r²SCAN gives NiGe (nickel germanide) [No. 129] (-3% (110) biaxial strain) a DOS within ~0.2 eV of E$_{F}$ of 0.302 states/eV per atom, an average Fermi velocity of 5.887 10⁵ m/s, a strain energy per atom of 29.89 meV per atom and an average in-plane stress (tensile positive) of -13.23 GPa.
HSE06 gives Cu$_{2}$AgAl$_{3}$O$_{6}$ (copper silver aluminum oxide) [No. 12] (remark: doubtful: it includes the strain energy of another functional's geometry) an excess enthalpy over a mechanical mixture of R-3m CuAlO$_{2}$ and R-3m AgAlO$_{2}$ of 13.26 meV per atom.
HSE06 gives ZrTi2CdIn2 [I4/mmm] (remark: without LO-TO splitting) a highest Γ-point phonon frequency of 248 1/cm.
HLE17 predicts that TaWS2Se2 [P3m1] (+3% biaxial strain in the (0001) plane, other dimensions held) has a DOS within ~0.2 eV of E$_{F}$ of 0.533 states/eV per atom.
TM gives C54 TiSi2 [Fddd] an average volume per atom of 13.8 Å3/atom. When TiSi2 (Fddd) is measured, the volume is 14.14 Å³/atom (diffraction).
MACE-MPA-0 (machine-learned potential) predicts that Li6InSn [P-6m2] has a bulk modulus of 24 GPa.
PET-MAD-S 1.6 (machine-learned potential) predicts that CsKSSb$_{2}$SeTe$_{2}$ [No. 1] has a formation energy from the elements of -0.74 eV per atom.
r2SCANh+SOC predicts that ZnHg$_{3}$Se$_{4}$ (zinc mercury selenide) [No. 121] (lattice parameters set to CdHg$_{3}$Se$_{4}$ values) (remark: doubtful: the k-mesh, or the interpolation on it, may be too coarse) has a calculated E$_{g}$ (direct) of 0.212 eV.
HSE06 gives Hg$_{3}$S$_{2}$Se [No. 31] (lattice parameters set to Cd$_{3}$S$_{2}$Se values) (remark: doubtful: the cells may be in different spin or electronic states, so their differences needn't come from the stated change) a calculated E$_{g}$ (direct) of 0.172 eV.
AM05 predicts that Nb2W5 [R-3m] has a DOS within ~0.2 eV of E$_{F}$ of 0.387 states/eV per atom.
HSE06 predicts that Rb2NaInCl4 [P2/m] has a calculated VBM–CBM gap of 3.90 eV.
LDA gives CsLuS$_{2}$ (cesium lutetium sulfide) [No. 194] a calculated VBM–CBM gap of 1.90 eV.
PBEsol gives HO$_{3}$ScSr$_{2}$ [No. 107] a formation energy from the elements of -2.65 eV per atom.
PET-OMAD-S (machine-learned potential) gives Ir$_{3}$Si$_{2}$ (iridium silicide) [No. 164] (remark: without LO-TO splitting) a highest Γ-point phonon frequency of 384 1/cm.
DD-PBE0 gives MgCdZn$_{2}$S$_{4}$ (magnesium cadmium zinc sulfide) [No. 121] (uniaxial [110] strain of -0.75%) a calculated VBM–CBM gap of 3.50 eV.
HISS gives the Hf-Rh-Zn compound HfRh$_{2}$Zn [No. 225] (lattice parameters set to HfAu$_{2}$Zn values) a calculated VBM–CBM gap of 0.00 eV.
HISS gives InAl$_{3}$Sb$_{4}$ (indium aluminum antimonide) [No. 25] a calculated E$_{g}$ (direct) of 1.909 eV.
r²SCAN predicts that BaC$_{4}$N$_{4}$PbS$_{4}$ [No. 5] has a mean Pb–neighbor distance (4 nearest neighbors) of 2.688 Å and a mean Ba–neighbor distance (4 nearest neighbors) of 2.831 Å.
r²SCAN predicts that Na2BaSiSe4 [I-42m] has a lattice parameter a of 7.427 Å, a c-axis lattice parameter of 8.161 Å, a density of 3.890 g/cc and a mean nearest-neighbor separation of 2.558 Å.
r²SCAN predicts that LaN$_{2}$OTa [No. 46] has an electron band mass of 0.44 m₀.
MACE-MPA-0 (machine-learned potential) predicts that the W-Ni compound WNi$_{3}$ [No. 194] (remark: without LO-TO splitting) has a highest Γ-point phonon frequency of 230 1/cm.
MACE-MPA-0 (machine-learned potential) gives the Ru-Pd-Zn-Ga compound RuPdZnGa [No. 216] a polycrystalline longitudinal sound velocity of 5.000 km s⁻¹, an aggregate shear-wave velocity V$_{S}$ of 2.554 km s⁻¹ and a Θ$_{D}$ (elastic) of 352.8 K.
vdW-DF-cx gives ilmenite-type CaO$_{3}$Sn a calculated E$_{g}$ (direct) of 3.518 eV.
PBEsol gives MgVO3 [Cmcm] (+1.6% biaxial strain in the (100) plane, other dimensions held) a lowest ω$_{opt}$(Γ) (< 0 if imaginary) of 105.4 1/cm.